{"compound": "cubic KO3Ta", "method": "DFT-LDA", "volume per atom [Å³ per atom]": 12.3, "measured": "volume = 12.69 Å³/atom (298 K, diffraction)"}
{"compound": "tetragonal Ag4In3", "space_group": "I4mm", "method": "BEEF-vdW", "volume per atom [Å³ per atom]": 22.1}